{"formula": "CsTlSnF6", "sg": "P3m1", "xc": "SevenNet-l3i5 (machine-learned potential)", "elastic constant C44 [GPa]": 6.67}
{"formula": "D022 TaAl3", "xc": "MACE-MPA-0 (machine-learned potential)", "elastic constant C44 [GPa]": 133.3, "Poisson's ratio (Hill average)": 0.211, "longitudinal speed of sound in a polycrystal [km/s]": 6.649, "transverse speed of sound in a polycrystal [km/s]": 4.025, "elastic Debye temperature [K]": 533.6}
{"formula": "KLaRuO4", "sg": "I4mm", "xc": "SevenNet-0 (machine-learned potential)", "remark": "doubtful: the cell is unstable against strain in DFT", "elastic constant C44 [GPa]": 24.79}
{"formula": "PdFe", "sg": "R-3m", "xc": "MACE-MPA-0 (machine-learned potential)", "elastic constant C44 [GPa]": 54.04, "Poisson's ratio (Hill average)": 0.327, "longitudinal speed of sound in a polycrystal [km/s]": 5.103, "transverse speed of sound in a polycrystal [km/s]": 2.589, "elastic Debye temperature [K]": 357.8}
{"formula": "rock salt TiN", "sg": "Fm-3m", "xc": "RPBE+SOC", "elastic constant C44 [GPa]": 159.7, "Poisson's ratio (Hill average)": 0.224, "longitudinal speed of sound in a polycrystal [km/s]": 9.735, "transverse speed of sound in a polycrystal [km/s]": 5.803, "elastic Debye temperature [K]": 894.9, "observed": "C44 170 GPa (cubic), Poisson's ratio 0.22 (ceramic), longitudinal speed of sound 9.4 km/s (Brillouin scattering), transverse speed of sound 5.72 km/s (Brillouin scattering), Debye temperature 636 K (B1, calorimetric, computed per mole of metal atoms only, low-temperature specific heat)"}
{"formula": "VMnZn6", "sg": "P4/mmm", "xc": "MACE-MPA-0 (machine-learned potential)", "elastic constant C44 [GPa]": 79.30}
{"formula": "Cu3Rh", "sg": "R-3m", "xc": "MACE-MPA-0 (machine-learned potential)", "elastic constant C44 [GPa]": 55.35, "Poisson's ratio (Hill average)": 0.318, "longitudinal speed of sound in a polycrystal [km/s]": 4.970, "transverse speed of sound in a polycrystal [km/s]": 2.565, "elastic Debye temperature [K]": 365.5}
{"formula": "Fe", "sg": "Fm-3m", "xc": "DFT-PBEsol", "remark": "doubtful", "elastic constant C44 [GPa]": 275.7, "Drude plasma energy (mean over directions) [eV]": 8.507, "resistivity times mean free path, ρλ (mean over directions) [10⁻¹⁶ Ω m²]": 3.105, "Poisson's ratio (Hill average)": 0.247, "longitudinal speed of sound in a polycrystal [km/s]": 7.879, "transverse speed of sound in a polycrystal [km/s]": 4.565, "observed": "Fe (Im-3m): plasma energy 4.1 eV, Poisson's ratio 0.28 (welded), longitudinal speed of sound 6.064 km/s (298 K), transverse speed of sound 3.24 km/s (polycrystal, 295 K)"}